Calculated properties

Ag₂ZnSiO₄ [Pc, No. 7] was studied in PBEsol, where its volume equals 12.8 Å³/atom. Measurements on it find a volume of 12.98 Å³/atom (diffraction).
LiBiO3 [R-3c] was studied in WC, where its volume equals 12.3 Å³/atom.